Calculated properties

As measured, TiN (Fm-3m) has a volume of 9.51 Å³/atom (diffraction). rock-salt TiN (space group Fm-3m) was studied in optB88-vdW, where its volume per atom equals 9.6 Å3/atom. In the lab, unstrained LiF (Fm-3m) shows a band gap of 13.6 eV (direct). lithium fluoride (LiF) (space group Fm-3m) (+2% biaxial strain in the (111) plane, other dimensions held) was studied in GW (G0W0@LDA), where its computed minimum direct band gap equals 13.60 eV.